Q: What does DFT (PBEsol) give for B8P6SbAs [Amm2] (uniaxial strain ε = -2.4% along [001])?
A: The volume is 12.3 Å³/atom.

Q: What does MACE-MPA-0 (machine-learned potential) give for CaSnC2O6 [R-3]?
A: The volume is 13.6 Å³/atom.

Q: What does PET-MAD-S 1.6+D3(BJ) (machine-learned potential) give for Sr2MgI6 [C2/m]?
A: The volume is 41.4 Å³/atom.

Task: estimate the DFT-LDA result for CdHg3Zn4Se8 [P3m1].
Answer: volume 24.8 Å³/atom

Task: estimate the PET-MAD-S 1.6 (machine-learned potential) result for TiPo [P63/mmc].
Answer: volume 24.0 Å³/atom
In the lab, TiPo (P63/mmc) shows a volume of 22.66 Å³/atom (diffraction).

Q: What does MACE-MPA-0 (machine-learned potential) give for Cd6S2Se3Te [Cm] ((001)-plane biaxial strain: +0.8%)?
A: The volume is 30.1 Å³/atom.

Task: estimate the r2SCAN meta-GGA result for Ta3Cu5 [P4/mmm].
Answer: volume 14.0 Å³/atom

Q: What does r2SCAN meta-GGA give for La6Co2Pd [P-31c]?
A: The volume is 33.0 Å³/atom.

Task: estimate the DFT (PBEsol) result for TaRhCo2 [P4/mmm].
Answer: volume 12.5 Å³/atom

Q: What does PET-OMAD-S (machine-learned potential) give for TiZr5N5 [C2/m]?
A: The volume is 12.4 Å³/atom.

Task: estimate the DFT (PBEsol) result for TiRuRhAl [F-43m] ((110)-plane biaxial strain: -1.2%).
Answer: volume 13.4 Å³/atom

Q: What does rev-vdW-DF2 give for Zr3TiSe8 [R-3m] (external pressure of 1 GPa)?
A: The volume is 24.3 Å³/atom.

Task: estimate the r2SCAN meta-GGA result for NbV5C4 [P4/m].
Answer: volume 9.8 Å³/atom

Task: estimate the HSE06+D3(BJ) result for C28H24N2O4S4 [P-1] (external pressure of 1 GPa) (remark: doubtful: the cell isn't fully relaxed).
Answer: volume 9.5 Å³/atom
Experimentally, C28H24N2O4S4 (P-1) at ambient pressure has a volume of 10.78 Å³/atom (296 K, diffraction).

Task: estimate the r2SCAN meta-GGA result for Sn3Pb3STe5 [Cm] ((001)-plane biaxial strain: -2.4%).
Answer: volume 32.1 Å³/atom

Q: What does SevenNet-0 (machine-learned potential) give for WMn2Ge [P4/mmm] (remark: doubtful: it relaxed to a cell whose proportions differ from the given one's by over 8%)?
A: The volume is 13.2 Å³/atom.

Q: What does MACE-MPA-0 (machine-learned potential) give for Ti2WSn [Cmcm]?
A: The volume is 16.9 Å³/atom.

Task: estimate the vdW-DF3-opt2 result for TiZr3Pt4 [Pmmm].
Answer: volume 17.9 Å³/atom

Task: estimate the SevenNet-l3i5+D3(BJ) (machine-learned potential) result for C4H12Br6O4Ta2 [P-1] ((001)-plane biaxial strain: -4.5%) (remark: doubtful: it relaxed to a cell whose proportions differ from the given one's by over 8%).
Answer: volume 13.6 Å³/atom
When unstrained C4H12Br6O4Ta2 (P-1) is measured, the volume is 14.38 Å³/atom (100 K, diffraction).

Q: What does SCAN+rVV10 give for Ti3AlN [Pm-3m] (-1.5% biaxial strain in the (111) plane)?
A: The volume is 13.7 Å³/atom.

Task: estimate the GAM result for Lu2AsSb [R-3m].
Answer: volume 26.6 Å³/atom

Task: estimate the MACE-MPA-0 (machine-learned potential) result for ScZrP2 [P4/mmm].
Answer: volume 18.4 Å³/atom

Task: estimate the r2SCAN meta-GGA result for TaNi3AlGa [P4mm].
Answer: volume 12.5 Å³/atom

Q: What does MACE-MPA-0 (machine-learned potential) give for V6CrGe [Pm-3] (uniaxial strain ε = +2.4% along [001])?
A: The volume is 13.1 Å³/atom.

Task: estimate the DFT (PBEsol) result for TiIrCuAl5 [P3m1] ((0001)-plane biaxial strain: +2%).
Answer: volume 15.6 Å³/atom

Q: What does HSE06 hybrid DFT give for hcp Nb [P6_3/mmc]?
A: The volume is 18.4 Å³/atom.
Experiment gives Nb (Im-3m) a volume of 18.07 Å³/atom (diffraction).

Q: What does MACE-MPA-0 (machine-learned potential) give for CaPd4O8 [R-3m]?
A: The volume is 14.3 Å³/atom.

Q: What does r2SCAN meta-GGA give for Cs2KHS2O8 [C2/m]?
A: The volume is 17.0 Å³/atom.

Task: estimate the HSE06 hybrid DFT result for CaMnF6 [R-3] (remark: doubtful: it relaxed to a cell whose proportions differ from the given one's by over 8%).
Answer: volume 15.4 Å³/atom

Q: What does HSE12s give for Au2GaSn2 [Cmc2_1] (uniaxial strain ε = -1.2% along [010])?
A: The volume is 24.2 Å³/atom.

Task: estimate the MACE-MPA-0 (machine-learned potential) result for SrTa2O6 [P4/mmm].
Answer: volume 14.1 Å³/atom
As measured, SrTa2O6 (Pnma) has a volume of 13.12 Å³/atom (diffraction).

Task: estimate the MACE-MPA-0 (machine-learned potential) result for HfZrPt2Pd4 [P4/mmm] (+1.6% biaxial strain in the (110) plane).
Answer: volume 16.6 Å³/atom